First-principles data

triclinic C₁₂H₁₂Br₂Cl₂CuN₂ (P-1, No. 2), (001) biaxial strain, ε = -1.5%; HSE06+D3; unit-cell parameter a: 6.093 Å; b: 7.267 Å; lattice constant c: 9.618 Å; crystallographic density D_x: 2.120 g/cm^3; avg. NN distance r_NN: 1.292 Å; shortest H nearest-neighbour distance: 1.083 Å; vs expt.: C12H12Br2Cl2CuN2 (P-1): a = 6.095, b = 7.472, c = 9.565 Å (single crystal, 111 K, single-crystal X-ray diffraction, on the paper's own axes)